Simulation summary

crystal & space group & case & functional & remark & result & observed \\
\hline
KVW2O8 & Imma & - & PBE+U & - & length of lattice vector a 7.332 Å; b 8.262 Å; cell parameter along the c axis 10.07 Å & - \\
HfNb2Mo3N6 & P3m1 & -3% uniaxial strain along [1-100] & DFT-PBEsol & - & cell volume per atom 10.2 Å³ per atom & - \\
ScRh6C2Te2 & Pm & - & PET-OMAD-S (machine-learned potential) & - & B0 140 GPa & - \\
wurtzite AlAs & P63mc & - & DFT-PBE & - & B0 67 GPa & AlAs (zincblende, F-43m): bulk modulus 77 GPa \\
LaPtBi & F-43m & on the lattice of LuPtBi & DFT-PBE & - & calculated Eg (direct) 0.332 eV & - \\
VPtSi & F-43m & at 16 GPa & DFT (r2SCAN) & - & D(E) averaged from about 0.2 eV below to about 0.2 eV above EF 0.568 states/eV per atom; mean Fermi speed 1.980 10⁵ m/s; spin polarization near the Fermi level 100 %; maximum local spin moment 1.076 Bohr magnetons & - \\
B2 RuAl & Pm-3m & +1.5% biaxial strain in the (001) plane & DFT (r2SCAN) & - & cell volume per atom 13.5 Å³ per atom & unstrained RuAl (Pm-3m): volume 13.39 Å³/atom (diffraction) \\
FePtPdNi & Pmmm & - & PET-OMat-S (machine-learned potential) & - & B0 141 GPa & - \\
CaIn & Pm-3m & +2% uniaxial strain along [111] & LAK & - & D(E) averaged from about 0.2 eV below to about 0.2 eV above EF 0.434 states/eV per atom; mean Fermi speed 9.789 10⁵ m/s & - \\
Zn2PH & P-6m2 & - & DFT (r2SCAN) & - & calculated density 4.221 g/cm3; average distance from each atom to its closest neighbor 2.302 Å; length of lattice vector a 3.987 Å; cell parameter along the c axis 4.650 Å; ⟨d⟩ from the H site to its 5 NNs 2.311 Å & - \\
In2S3 & R-3m & -1.5% biaxial strain in the (0001) plane & PBE+D3(BJ) & - & frequency of the lowest Γ-point optical mode (negative values denote imaginary frequencies) -69.61 cm⁻¹ & - \\
KGaSSe & P3m1 & - & optB88-vdW & doubtful: it includes the strain energy of another functional's geometry & ΔHf -0.28 eV per atom & - \\
GaB3N2P2 & Pmm2 & - & rev-vdW-DF2 & - & calculated Eg (direct) 0.680 eV & - \\
TiWIrCu & P4mm & - & DFT-PBEsol & - & D(E) averaged from about 0.2 eV below to about 0.2 eV above EF 0.784 states/eV per atom; mean Fermi speed 2.239 10⁵ m/s & - \\
Ta3FeB8 & P6/mmm & - & DFT-PBE & - & cell volume per atom 8.7 Å³ per atom & - \\
HfGeTi2O8 & Pmm2 & +0.75% shear strain between [010] and [001] & PBE+D3(BJ) & - & average distance from each atom to its closest neighbor 1.898 Å; min. Hf–1NN distance 1.927 Å; distance from hafnium to the furthest atom in its first coordination sphere 2.028 Å & - \\